Ge5SSeTe3 in Cm, +1% biaxial strain in the (001) plane; HISS+SOC; calculated smallest direct gap: 1.263 eV; energy relative to the unstrained cell: 0.858 meV/atom; mean in-plane stress, positive in tension: 0.526 GPa
Al2Se2Te in I41md, #109, external pressure of 8 GPa; DD-r²SCANH; calculated smallest direct gap: 3.178 eV
ScLiK2I2Br4 in I4/m, #87, -1.5% equibiaxial strain in (110); DFT-HSE06; calculated smallest direct gap: 4.094 eV
Na2CsAs in Fm-3m, #225; DFT-r2SCAN; calculated smallest direct gap: 1.227 eV
Al2InScN4 in R-3m, #166, -1.2% equibiaxial strain in (0001); r²SCAN+rVV10; calculated smallest direct gap: 2.679 eV
SrGeF6 in Fm-3m, #225; SCAN+rVV10; calculated smallest direct gap: 7.108 eV
ZnSrC2O6 in R-3, #148; WC; calculated smallest direct gap: 4.752 eV
Zn2KCsP2 in P-3m1, #164; DFT-HSE06; calculated smallest direct gap: 1.513 eV
HgSrO2 in P63/mmc, #194, constrained to the CaHgO2 lattice; DFT-HSE06; calculated smallest direct gap: 3.907 eV
AlGaCu2Te4 in I-4, #82; DFT-r2SCAN; calculated smallest direct gap: 1.061 eV [experiment: AlGaCu2Te4 (alloy, I-42d): band gap = 1.45 eV (nanostructure)]
PdV2BaO8 in P-3, #147, +1% equibiaxial strain in (11-20); optB86b-vdW+U; calculated smallest direct gap: 1.927 eV
At2I in C2, #5; HSE06+D3(BJ); calculated smallest direct gap: 1.525 eV
SnCdNaRbS4 in I-4, #82; revPBE0+SOC; calculated smallest direct gap: 3.786 eV
ZnSe, +1.5% [111] uniaxial strain; DFT-HSE06; calculated smallest direct gap: 2.357 eV [experiment: unstrained ZnSe (zincblende, F-43m): band gap = 2.7 eV (298 K)]
Zn4HgTe5 in R3m, #160, +3% [1-100] uniaxial strain; r²SCAN+D4; calculated smallest direct gap: 0.801 eV
BiBaAsO6 in P312, #149; DFT-HSE06; calculated smallest direct gap: 3.256 eV
Hg5Cd2Te7 in R3m, #160, constrained to the Mg2Hg5Te7 lattice; DFT-HSE06; calculated smallest direct gap: 0.232 eV
PdGeS4 in C2/m, #12; DD-r²SCANH; calculated smallest direct gap: 1.457 eV
half-Heusler IrTaGe, constrained to the TaIrSi lattice; RS-DDH; calculated smallest direct gap: 2.020 eV
Sr4P2BrI in R-3m, #166; DFT-PBEsol; calculated smallest direct gap: 1.522 eV
MgS in P63mc, #186; DFT-HSE06; calculated smallest direct gap: 4.525 eV
SrS2 in C2/c, #15; HSE12; calculated smallest direct gap: 2.921 eV
BeZn2S3 in Imm2, at 6 GPa; DFT-HSE06; calculated smallest direct gap: 4.246 eV
Cu2SiS3 in Imm2, -2.25% biaxial strain in the (010) plane, other dimensions held; DD-PBE0; calculated smallest direct gap: 1.270 eV [experiment: unstrained Cu2SiS3 (Cc): band gap = 2.56 eV (powder)]